Calculated properties

- MoSI (space group F-43m): r2SCAN magnetic moment per atom 0.00 Bohr magnetons per atom
- MoHS (space group Pm): r2SCAN magnetic moment per atom 0.00 Bohr magnetons per atom
- Cs2HgP2Zn (space group C2/m): HSE06 magnetic moment per atom 0.00 Bohr magnetons per atom
- Sb4As2Te3 (space group P-3m1): r²SCAN+rVV10 magnetic moment per atom 0.00 Bohr magnetons per atom
- BeCl2 (space group P2_13): PBE0 magnetic moment per atom 0.00 Bohr magnetons per atom
- CoFeMnSi (space group P4_2/mmc): r2SCAN magnetic moment per atom 1.00 Bohr magnetons per atom [experiment: CoFeMnSi (quaternary Heusler, Y-type (LiMgPdSn), F-43m): saturation moment per atom 0.925 μB]
- CsO2Y (space group P6_3/mmc): r²SCAN+rVV10 magnetic moment per atom 0.00 Bohr magnetons per atom
- Ag2InBO4 (space group I-4): r2SCAN magnetic moment per atom 0.00 Bohr magnetons per atom
- AlCoMgO4 (space group Imma): r²SCAN+U magnetic moment per atom 0.00 Bohr magnetons per atom
- Ga2GeP4Zn (space group I-42m): HSE06 magnetic moment per atom 0.00 Bohr magnetons per atom
- BaHfLa7O24Y7 (space group P1): r2SCAN magnetic moment per atom 0.00 Bohr magnetons per atom
- In3Ir5S12 (space group C2/c): r²SCAN+rVV10 magnetic moment per atom 0.00 Bohr magnetons per atom
- AsCl2Hf4N4 (space group R-3m): r²SCAN+rVV10 magnetic moment per atom 0.00 Bohr magnetons per atom
- full-Heusler Fe2GeTi: r²SCAN+rVV10 magnetic moment per atom 0.00 Bohr magnetons per atom
- Bi2CrFeO6 (space group Pc): r²SCAN+U magnetic moment per atom 0.20 Bohr magnetons per atom
- K2NiO4Ti (space group Pca2_1): r²SCAN+U (remark: the magnetic order is undecided) magnetic moment per atom 0.00 Bohr magnetons per atom
- BCuS4Sr (space group P4_2/mnm): r2SCAN magnetic moment per atom 0.00 Bohr magnetons per atom
- F5V2 (space group C2/c): r2SCAN magnetic moment per atom 0.71 Bohr magnetons per atom
- Al4B2Mo2Ru (space group Pmmm): r2SCAN magnetic moment per atom 0.00 Bohr magnetons per atom
- GaS (space group Pnma): r2SCAN magnetic moment per atom 0.00 Bohr magnetons per atom
- SbSn4 (space group R-3m): r2SCAN magnetic moment per atom 0.00 Bohr magnetons per atom
- Ga2Se3 (space group Cmc21): vdW-DF-cx magnetic moment per atom 0.00 Bohr magnetons per atom
- CdZnI4 (space group P-43n): r2SCAN magnetic moment per atom 0.00 Bohr magnetons per atom
- In2KSe4Tl (space group I422): r²SCAN+rVV10 magnetic moment per atom 0.00 Bohr magnetons per atom